GFN1-xTB (tight binding) predicts that GaAlAs$_{2}$ (Pmc2$_{1}$) has a bulk modulus K of 61 GPa.

PET-OMAD-S (machine-learned potential) predicts that a sheet of Ge2PBr (+2% biaxial strain in its plane) (remark: without LO-TO splitting) has a maximum zone-center phonon frequency (no LO-TO splitting) of 365 cm⁻¹.

GGA-PBE predicts that a sheet of InSbS3 has an ionization energy of 6.0 eV.

PET-OMat-S (machine-learned potential) predicts that Hf$_{4}$S$_{2}$Se$_{3}$Te$_{3}$ (P3m1) (remark: doubtful: it includes the strain energy of another functional's geometry) has a heat of formation of -1.0 eV atom⁻¹.

r²SCAN predicts that CaMg$_{4}$Y (F$\bar{4}$3m) has a cell volume per atom of 27 Å³/atom.

GLLB-SC predicts that HgGa$_{2}$S$_{4}$ (Fmm2) has a calculated E$_{gap}$ of 2.7 eV. In experiments on HgGa2S4 (I-4), the band gap is 2.84 eV.

LDA predicts that eta2-AlCu has a minimum distance from Cu to its nearest neighbors of 2.349 Å and a longest Cu–X distance (X = first-shell neighbor) of 2.724 Å.

GGA-PBE predicts that Nb$_{2}$VN$_{3}$ (C2/m) has a heat of formation of -1.0 eV atom⁻¹.

PET-MAD-S 1.6 (machine-learned potential) predicts that RbCu$_{4}$Te$_{3}$ (P4/mmm) (biaxial ε$_{∥}$ = +3%, (001) plane) has a cell volume per atom of 24 Å³/atom.

PET-OMAD-S (machine-learned potential) predicts that ScInN$_{2}$ (R$\bar{3}$m) has a Hill shear modulus of 102.8 GPa, an E$_{VRH}$ of 258.6 GPa, an elastic constant C$_{11}$ of 353.4 GPa, an elastic constant C$_{12}$ of 110.0 GPa, an elastic constant C$_{13}$ of 87.64 GPa and an elastic constant C$_{33}$ of 328.9 GPa.

GGA-PBE predicts that Zr$_{2}$PtNiGe$_{2}$ (P$\bar{4}$m2) has an electron band mass of 0.75 m_e.

GGA-PBEsol predicts that TlAuP$_{2}$ (R3m) has a heat of formation of 0.3 eV atom⁻¹.

GGA-PBE predicts that NbRu$_{2}$IrO$_{8}$ (Cmm2) has a calculated E$_{gap}$ of 0.0 eV.

GGA-PBEsol gives LuSi$_{2}$NbO$_{8}$ (I$\bar{4}$m2) a Hill shear modulus of 103.1 GPa, an E$_{VRH}$ of 267.4 GPa, an elastic constant C$_{11}$ of 410.1 GPa, an elastic constant C$_{12}$ of 67.11 GPa and an elastic constant C$_{13}$ of 139.9 GPa.

r²SCAN predicts that In$_{2}$GaAs$_{3}$ (Imm2) ([001], [100] shear strain component = +6.75%) (remark: without LO-TO splitting) has a maximum zone-center phonon frequency (no LO-TO splitting) of 250 cm⁻¹.

r2SCAN+rVV10 predicts that Zr$_{2}$S$_{3}$Te (Pmn2$_{1}$) (with the lattice vectors of Mo$_{2}$S$_{3}$Te) (remark: doubtful) has a D(E) averaged from about 0.4 eV below to about 0.4 eV above E$_{F}$ of 0.543 states/eV per atom.

GGA-PBE predicts that CSi3 (P-4m2) has a cell volume per atom of 15 Å³/atom.

EAM (force field) predicts that Ni$_{3}$Fe (I4/mmm) (biaxial ε$_{∥}$ = +1.2%, (001) plane) has a strain energy per atom of 3.325 meV/atom and a mean in-plane stress σ$_{∥}$ (positive = tensile) of 3.945 GPa.

GGA-PBEsol predicts that LiSbTe$_{2}$ (P$\bar{3}$m1) (-3% [0001] uniaxial strain) has a strain energy per atom of 3.293 meV/atom and a stress along the uniaxial loading direction (positive for tension) of -1.254 GPa.

MACE-MPA-0 (machine-learned potential) predicts that VNbO4 (Cmmm) (-3% uniaxial strain along [100]) has a strain energy per atom of 11.58 meV/atom and a stress along the uniaxial loading direction (positive for tension) of -10.78 GPa.

MACE-MPA-0 (machine-learned potential) gives Mn$_{2}$SSe (P3m1) a cell volume per atom of 25 Å³/atom.

GLLB-SC gives zinc-blende AlAs (biaxial ε$_{∥}$ = +2%, (111) plane) a calculated E$_{gap}$ of 2.4 eV. In the lab, unstrained AlAs (F-43m) shows a band gap of 2.23 eV (4 K).

RPBE gives Sn$_{3}$CO$_{8}$ (C2) a harmonic mean of the directional hole effective masses of 3.211 m_e.

r²SCAN gives Sc$_{3}$GaAl$_{2}$N$_{6}$ (Amm2) (biaxial ε$_{∥}$ = +2.4%, (100) plane) a longest Sc–X distance (X = first-shell neighbor) of 2.268 Å and a strain component in the direction normal to (100) of -1.716 %.